[HSE06 hybrid DFT] ordered In0.5Sc0.5N (space group P3m1), at 12 GPa: computed minimum direct band gap = 2.197 eV
[DFT (PBE)] Sb2PAs (space group R3m) (remark: doubtful): mean magnitude of the group velocity on the Fermi surface = 3.527 10⁵ m/s
[rev-vdW-DF2] ordered Hf0.8Zr0.2N (space group R-3m), at 3 GPa: atomic volume = 11.4 Å^3/atom
[r2SCAN meta-GGA] manganese aluminum boride MAB phase (space group Cmmm): density of states within about 0.2 eV of the Fermi energy = 0.778 states/eV per atom, DOS spin polarization near EF = -27.72 %, maximum local spin moment = 2.138 Bohr magnetons [experimental value: ordered moment 0.71 μB (for Mn, 1.6 K, neutron powder diffraction)]
[r2SCAN+rVV10] HfPt5 (space group F-43m), at 10 GPa: density of states within about 0.2 eV of the Fermi energy = 0.477 states/eV per atom
[MACE-MPA-0 (machine-learned potential)] ordered Ba0.5Sr0.5HfO3 (space group I-42m): atomic volume = 14.4 Å^3/atom
[LAK] Sn2Cu3Pd3 (space group R-3m), at 4 GPa: density of states within about 0.2 eV of the Fermi energy = 0.272 states/eV per atom
[SCAN] HfSTe (space group R3m) (remark: doubtful: it includes the strain energy of another functional's geometry): heat of formation = -1.15 eV atom⁻¹
[PBE+D3(BJ)] BiPF10 (space group P-1), +3% biaxial strain in the (010) plane: atomic volume = 15.8 Å^3/atom
[SCAN] CdCuO2 (space group R3m), +1% uniaxial strain along [0001]: density of states within about 0.2 eV of the Fermi energy = 0.572 states/eV per atom, mean magnitude of the group velocity on the Fermi surface = 1.782 10⁵ m/s, DOS spin polarization near EF = -93.00 %, maximum local spin moment = 0.622 Bohr magnetons
[DFT (PBEsol)] SnSeTe, 2D form: ⟨dNN⟩ = 2.798 Å, thickness between the outermost atoms = 3.390 Å, a = 3.913 Å, average distance from the Sn site to its 6 nearest neighbors = 2.827 Å
[DFT (PBE)] AgZn2GaO4 (space group P2/m) (remark: doubtful: it includes the strain energy of another functional's geometry): heat of formation = -1.13 eV atom⁻¹
[r2SCAN+SOC] CSi7 (space group Pm): density of states within about 0.2 eV of the Fermi energy = 0.053 states/eV per atom
[SCAN] Al5NP4 (space group Imm2): mh* (harmonic average over directions) = 0.437 m0
[PET-OMat-S (machine-learned potential)] Sc7Mg (space group P-6m2), -2.4% biaxial strain in the (0001) plane: atomic volume = 23.7 Å^3/atom
[DFT (PBEsol)] dihafnium nitride (space group P42/mnm), -1.2% biaxial strain in the (110) plane: density of states within about 0.2 eV of the Fermi energy = 0.411 states/eV per atom, strain energy Es = 6.428 meV atom⁻¹, mean in-plane normal stress in the tension-positive convention = -5.781 GPa
[DFT (PBE)] titanium orthosilicate (space group P-3m1), at 4 GPa: average electron effective mass = 1.26 m0
[HSE06@PBE] CdCsI2Br (space group Pmmm), +2.4% uniaxial strain along [010], other dimensions held: computed minimum direct band gap = 2.260 eV
[PBE+D3(BJ)] ordered W0.75Mo0.25Te2 (space group Pm), +2% biaxial strain in the (001) plane: maximum distance from W to its first-shell neighbors = 2.908 Å, ε⊥ (normal to the (001) plane) = -2.118 %
[DFT (PBE)] bcc iron, started as Fmmm: B0 = 192 GPa [experimental value: bulk modulus 160 GPa (approximate)]
[DFT-LDA] L12 ZnPt3: density of states within about 0.2 eV of the Fermi energy = 0.827 states/eV per atom, mean magnitude of the group velocity on the Fermi surface = 4.576 10⁵ m/s
[DFT (PBEsol)] Ag6SiCrO8 (space group R3): computed E_gap = 0.93 eV
[PET-OMat-S (machine-learned potential)] MoSiC2 (space group P3m1), +3% uniaxial strain along [0001], other dimensions held: strain energy Es = 12.22 meV atom⁻¹, uniaxial stress σ (positive in tension) = 11.03 GPa
[HSE06 hybrid DFT] SnSSe, 2D form, -1.2% biaxial strain in its plane: computed minimum direct band gap = 2.216 eV